rhombohedral SbInF6 (space group No. 148)
functional: DFT (PBEsol)
remark: doubtful: it relaxed to a cell whose proportions differ from the given one's by over 8%
hole effective mass m_h* harmonically averaged over directions: 1.352 m_0
VRH shear modulus G: 13.19 GPa
Hill-averaged Young's modulus: 26.33 GPa
elastic constant C11: 23.99 GPa
elastic constant C12: -10.71 GPa

monoclinic C6H7N3O3 (space group No. 14), ε_biax = -0.8% in the (001) plane
functional: N12
remark: doubtful
hole effective mass m_h* harmonically averaged over directions: 5.926 m_0

monoclinic GaBr2I (space group No. 12), lattice fixed to that of ScBr2I
functional: vdW-DF
remark: doubtful
hole effective mass m_h* harmonically averaged over directions: 2.389 m_0

monoclinic PbGe2Cl6 (space group No. 12), uniaxial strain ε = -3% along [100]
functional: rev-vdW-DF2
hole effective mass m_h* harmonically averaged over directions: 2.851 m_0

InAl3P4 (space group Amm2), on the lattice of GaAl3P4
functional: GLLB-SC
hole effective mass m_h* harmonically averaged over directions: 0.360 m_0

rhombohedral LiScO2 (space group No. 166)
functional: mTASK
hole effective mass m_h* harmonically averaged over directions: 1.230 m_0

delafossite AgInO2 (space group No. 166), ε_biax = -2% in the (11-20) plane
functional: DFT (PBEsol)
remark: doubtful
hole effective mass m_h* harmonically averaged over directions: 0.762 m_0

monoclinic Rb2LaInTe4 (space group No. 10)
functional: MS1
hole effective mass m_h* harmonically averaged over directions: 0.430 m_0

monoclinic C18H14N2S4 (space group No. 14), ε_biax = +1% in the (100) plane
functional: r2SCAN+D3(BJ)
remark: doubtful
hole effective mass m_h* harmonically averaged over directions: 5.447 m_0

KNbO3 (space group Amm2), +1.5% shear strain between [001] and [100]
functional: WC
remark: doubtful
hole effective mass m_h* harmonically averaged over directions: 1.621 m_0

cubic Ca2ScSbO6 (space group No. 225)
functional: MS-PBEl
hole effective mass m_h* harmonically averaged over directions: 1.208 m_0

hexagonal SnZnSeTe (space group No. 186)
functional: AK13
hole effective mass m_h* harmonically averaged over directions: 0.421 m_0

monoclinic Li2Al2GeO6 (space group No. 12)
functional: r2SCAN meta-GGA
hole effective mass m_h* harmonically averaged over directions: 2.054 m_0

hexagonal BI3 (space group No. 176), under 2 GPa pressure
functional: DFT-LDA
remark: doubtful
hole effective mass m_h* harmonically averaged over directions: 0.615 m_0

tetragonal Na2LiPSe4 (space group No. 82)
functional: WC
hole effective mass m_h* harmonically averaged over directions: 0.870 m_0

monoclinic SbGa3Se6 (space group No. 11)
functional: r2SCAN+D3(BJ)
hole effective mass m_h* harmonically averaged over directions: 0.650 m_0

orthorhombic Ta3V3N10 (space group No. 38), ε_biax = -0.5% in the (001) plane
functional: r2SCAN meta-GGA
hole effective mass m_h* harmonically averaged over directions: 0.433 m_0
E_strain: 0.779 meV/atom
⟨σ_∥⟩ (tension positive): -1.839 GPa

tetragonal InVO4 (space group No. 88)
functional: SCAN
hole effective mass m_h* harmonically averaged over directions: 1.882 m_0

SiP2O7 (space group P63/m), -1% biaxial strain in the (0001) plane
functional: DFT (PBEsol)
hole effective mass m_h* harmonically averaged over directions: 1.869 m_0
E_strain: 1.441 meV/atom
⟨σ_∥⟩ (tension positive): -1.485 GPa

NaLi5S6 (space group R32)
functional: r2SCAN meta-GGA
hole effective mass m_h* harmonically averaged over directions: 0.761 m_0

orthorhombic UH2O4 (space group No. 64), ε_biax = +3% in the (100) plane
functional: r2SCAN+D3(BJ)
hole effective mass m_h* harmonically averaged over directions: 2.054 m_0
E_strain: 5.969 meV/atom
⟨σ_∥⟩ (tension positive): 2.689 GPa

orthorhombic Na2CdBr4 (space group No. 65), uniaxial strain ε = -0.75% along [001]
functional: r2SCAN meta-GGA
remark: doubtful
hole effective mass m_h* harmonically averaged over directions: 1.903 m_0

orthorhombic tridymite (SiO2) (space group C2221), +1.8% shear strain between [001] and [100]
functional: N12
remark: doubtful
hole effective mass m_h* harmonically averaged over directions: 1.958 m_0

trigonal CaB2F8 (space group No. 164), ε_biax = -0.8% in the (0001) plane
functional: DFT-LDA
remark: doubtful: it relaxed to a cell whose proportions differ from the given one's by over 8%
hole effective mass m_h* harmonically averaged over directions: 4.891 m_0
E_strain: 0.488 meV/atom
⟨σ_∥⟩ (tension positive): -0.893 GPa

hexagonal WS2 (space group No. 187), under 1.5 GPa pressure
functional: GFN1-xTB (tight binding)
remark: doubtful: it relaxed to a cell whose proportions differ from the given one's by over 8%
hole effective mass m_h* harmonically averaged over directions: 0.870 m_0
measured: WS2 (single-layer 2H, P63/mmc): hole mass 0.45 m_e (monolayer, doped, 85 K, ARPES)

tetragonal MgPb4S3Se2 (space group No. 139)
functional: r2SCAN meta-GGA
hole effective mass m_h* harmonically averaged over directions: 0.197 m_0

trigonal YHfTaO6 (space group No. 163)
functional: SOGGA11
remark: doubtful
hole effective mass m_h* harmonically averaged over directions: 3.417 m_0

β-TaNO, under 20 GPa pressure
functional: HSE06 hybrid DFT
remark: doubtful
hole effective mass m_h* harmonically averaged over directions: 1.336 m_0

gamma-Ba4Ta2O9 (space group No. 176), under 8 GPa pressure
functional: DFT-LDA
hole effective mass m_h* harmonically averaged over directions: 2.259 m_0

hexagonal CsRbNaAs (space group No. 186), under 4 GPa pressure
functional: HSE06 hybrid DFT
remark: doubtful: two programs disagree under PBEsol
hole effective mass m_h* harmonically averaged over directions: 1.347 m_0

Pb3MgSe4 (space group R-3m), +0.75% uniaxial strain along [1-100]
functional: r2SCAN meta-GGA
hole effective mass m_h* harmonically averaged over directions: 0.177 m_0
E_strain: 0.259 meV/atom
tension-positive uniaxial stress: 0.430 GPa

monoclinic C6H4BBrO2 (space group No. 15), ε_biax = -2.25% in the (001) plane
functional: rVV10
remark: doubtful
hole effective mass m_h* harmonically averaged over directions: 3.002 m_0